Task: estimate the PBEsol result for the (100) surface plane of GaNbZn (P4/nmm) (slab thickness = 9.2 Å).
Answer: mean density of states in a window of roughly ±0.2 eV centred on E_F 0.578 states/eV per atom

Q: What does PBEsol give for GdAl2Si2 (P-3m1)?
A: The lattice constant a is 4.179 Å and the unit-cell edge length c is 6.550 Å.
In the lab, GdAl2Si2 (P-3m1) shows a = 4.194, c = 6.651 Å (diffraction).

Task: estimate the r2SCAN result for the (11-20) surface plane of AsGaInN (R3m) (slab thickness = 3.7 Å).
Answer: mean nearest-neighbour (NN) spacing 2.075 Å, extent of the slab's atomic coordinates along the surface normal 3.207 Å and shortest nearest-neighbor distance 1.861 Å

Task: estimate the PBEsol result for an O-on-F substitution (O_F) in lithium fluoride (I4/mmm) (12.5% O doping, -1.6% biaxial strain in the (001) plane) (remark: doubtful: the cells may differ in a second way, such as a distortion that only some of them made, so their differences needn't come from the stated change).
Answer: calculated width of the largest electronic gap close to E_F 7.517 eV and calculated energy of the lowest unoccupied state relative to the highest occupied state 0.000 eV
As measured, undoped LiF (Fm-3m) has a band gap of 13.6 eV (direct).

Q: What does BEEF-vdW give for the (100) surface plane of CuGe2IrLa (I-4m2) (slab thickness = 8.3 Å)?
A: The mean density of states in a window of roughly ±0.2 eV centred on E_F is 0.625 states/eV per atom.

Q: What does WC give for the (100) surface of paramontroseite VO2 (Pnma) (9.3 Å film)?
A: The magnetic moment is 0.3 Bohr magnetons per atom.

Task: estimate the LDA result for As2SiSr (I-42d).
Answer: hole eff. mass (directional harmonic avg.) 0.237 m₀

Task: estimate the r2SCAN+SOC result for In substituting for Zn in Mg3Y3AgCuZn (P3) (1 in 6).
Answer: mean density of states in a window of roughly ±0.4 eV centred on E_F 0.765 states/eV per atom

Q: What does TASK give for a Se-on-N substitution (Se_N) in Al6C3N2 (R-3m) (1-in-8 replacement) (remark: doubtful)?
A: The cell spin magnetic moment is 0.125 μB and the max. atomic spin moment m_s is 0.006 μB.

Task: estimate the SOGGA result for the (11-20) surface plane of GeLa3S2 (P-3m1) (slab thickness = 6.4 Å).
Answer: work function Φ 2.9 eV

Task: estimate the r2SCAN+SOC result for Cd substituting for Co in VCo3 (Pm-3m) (1 in 24).
Answer: mean density of states in a window of roughly ±0.4 eV centred on E_F 0.820 states/eV per atom

Q: What does PBEsol give for Ag2LiMgSc8Zn4 (P2/m)?
A: The heat of formation is -0.2 eV per atom.